Calculated properties

Within PBE+D3(BJ), cadmium dichloride (CdCl2) [R-3m, rhombohedral] (uniaxial strain ∥ [1-100]: +1.5%, transverse dimensions constant) (remark: without LO-TO splitting) is found to have a maximum zone-center phonon frequency (no LO-TO splitting) of 221 1/cm.
ordered Sc0.75Al0.25N [Cmmm, orthorhombic] (+0.8% (001) biaxial strain) was studied in PET-OMAD-S (machine-learned potential) (remark: without LO-TO splitting), where its maximum zone-center phonon frequency (no LO-TO splitting) equals 694 1/cm.
Pb2CGe [P-4m2, tetragonal] was studied in SevenNet-l3i5 (machine-learned potential) (remark: without LO-TO splitting), where its maximum zone-center phonon frequency (no LO-TO splitting) equals 430 1/cm.
NaBi [P4/mmm, tetragonal] (under 1 GPa pressure) was studied in r2SCAN meta-GGA (remark: without LO-TO splitting), where its maximum zone-center phonon frequency (no LO-TO splitting) equals 176 1/cm.
RuAl2 [I4/mmm, tetragonal] (-0.5% [100] uniaxial strain) was studied in GGA-PBEsol (remark: without LO-TO splitting), where its maximum zone-center phonon frequency (no LO-TO splitting) equals 452 1/cm.
cubic caesium lead fluoride [Pm-3m, cubic] (+0.75% (001) biaxial strain) was studied in MACE-MPA-0 (machine-learned potential) (remark: without LO-TO splitting), where its maximum zone-center phonon frequency (no LO-TO splitting) equals 139 1/cm.
Within PW91, Hf3Sn [Fm-3m] (remark: without LO-TO splitting) is found to have a maximum zone-center phonon frequency (no LO-TO splitting) of 152 1/cm.
Hg3S2Se [P-3m1, trigonal] (at the lattice parameters of Pb3S2Se) was studied in GGA-PBE (remark: without LO-TO splitting), where its maximum zone-center phonon frequency (no LO-TO splitting) equals 107 1/cm.
Within vdW-DF-cx, ordered Cd0.5Zn0.5Se [R3m, rhombohedral] (+1% (0001) biaxial strain) (remark: without LO-TO splitting) is found to have a maximum zone-center phonon frequency (no LO-TO splitting) of 221 1/cm.
columbite titanium(IV) oxide (+1.6% [001] uniaxial strain) was studied in MACE-MPA-0 (machine-learned potential) (remark: without LO-TO splitting), where its maximum zone-center phonon frequency (no LO-TO splitting) equals 789 1/cm. Experiment gives unstrained TiO2 (rutile, P42/mnm) a highest zone-centre phonon of 826 cm⁻¹ (Raman).
Within rev-vdW-DF2, Cd3ZnTe4 [P3m1] (remark: without LO-TO splitting) is found to have a maximum zone-center phonon frequency (no LO-TO splitting) of 169 1/cm.
Within PET-OMat-S (machine-learned potential), BaSnSTe [Pmm2, orthorhombic] (remark: without LO-TO splitting) is found to have a maximum zone-center phonon frequency (no LO-TO splitting) of 239 1/cm.
Within GGA-PBE, Si5C3Ge2 [I-4m2, tetragonal] (remark: without LO-TO splitting) is found to have a maximum zone-center phonon frequency (no LO-TO splitting) of 674 1/cm.
Within PBE+D3(BJ), Sc2S2Se [P-3m1, trigonal] (remark: without LO-TO splitting) is found to have a maximum zone-center phonon frequency (no LO-TO splitting) of 368 1/cm.
VZr2N3 [I4/mmm, tetragonal] was studied in MACE-MPA-0 (machine-learned potential) (remark: without LO-TO splitting), where its maximum zone-center phonon frequency (no LO-TO splitting) equals 574 1/cm.
Mg3CdZn2S6 [P3m1, trigonal] (at the lattice parameters of Mg3CdZn2Se6) was studied in GGA-PBE (remark: without LO-TO splitting), where its maximum zone-center phonon frequency (no LO-TO splitting) equals 330 1/cm.
3R-molybdenum(IV) telluride [R3m, rhombohedral] was studied in rVV10 (remark: without LO-TO splitting), where its maximum zone-center phonon frequency (no LO-TO splitting) equals 269 1/cm. In experiments on MoTe2 (P63/mmc), the highest zone-centre phonon is 290 cm⁻¹ (micro-Raman).
Bi2TiAlO6 [P4/mmm] was studied in PET-OMat-S (machine-learned potential) (remark: without LO-TO splitting), where its maximum zone-center phonon frequency (no LO-TO splitting) equals 645 1/cm.
Within GGA-PBEsol, Nb2ZrRe [P2/m, monoclinic] (remark: without LO-TO splitting) is found to have a maximum zone-center phonon frequency (no LO-TO splitting) of 227 1/cm.
Within MACE-MPA-0 (machine-learned potential), SrBi2O6 [P-31m, trigonal] (uniaxial strain ∥ [0001]: +3%, transverse dimensions constant) (remark: without LO-TO splitting) is found to have a maximum zone-center phonon frequency (no LO-TO splitting) of 573 1/cm.
Cd2Zn2S3Se [P3m1, trigonal] was studied in GGA-PBEsol (remark: without LO-TO splitting), where its maximum zone-center phonon frequency (no LO-TO splitting) equals 331 1/cm.
tetragonal silicon(IV) sulfide (+1.6% (001) biaxial strain) was studied in revPBE+D3(BJ) (remark: doubtful: it relaxed to a cell whose proportions differ from the given one's by over 8%; without LO-TO splitting), where its maximum zone-center phonon frequency (no LO-TO splitting) equals 554 1/cm. Measurements on unstrained SiS2 (bulk chain structure of edge-sharing tetrahedra, Ibam) find a highest zone-centre phonon of 630 cm⁻¹ (Raman).
Within rigid-ion Morse (force field), ordered Mg0.25Zn0.75O [I-42m, tetragonal] (-3% (100) biaxial strain) (remark: without LO-TO splitting) is found to have a maximum zone-center phonon frequency (no LO-TO splitting) of 628 1/cm.
Within rigid-ion Morse (force field), ordered Mg0.5Zn0.5O [P3m1, trigonal] (-3% [0001] uniaxial strain) (remark: without LO-TO splitting) is found to have a maximum zone-center phonon frequency (no LO-TO splitting) of 635 1/cm.